Computed values

formula	symmetry	case	theory	calculated smallest valence-to-conduction band gap at the same k-point [eV]	experiment
trigonal Al2PAs	P3m1	-	GGA-PBEsol	2.105	-
Ga6P5As	P-4m2	+1% uniaxial strain along [100]	HSE06@PBE	2.081	-
Sr2Cl2BrI	R3m	-	GGA-PBEsol	4.093	-
monoclinic gallium(III) selenide	-	-0.75% isotropic strain within the (001) plane	HSE06@PBE	1.975	unstrained Ga2Se3 (β, Cc): band gap = 1.98 eV (300 K, electrical)
tetragonal magnesium metagermanate	P4mm	-	GW (G0W0 from PBE)	4.364	MgGeO3 (Pbca): optical gap = 5.68 eV (polycrystal, 295 K, diffuse reflectance)
Ta2O5	Cmmm	-	mBJ	4.063	Ta2O5 (Amm2): band gap = 4.0 eV (powder, diffuse reflectance)
corundum-type Mg4Ta2O9	P-3c1	+1.5% biaxial strain in the (11-20) plane	HSE06@PBE	6.176	-
CdPb4Se5	I-4m2	-	HSE	1.328	-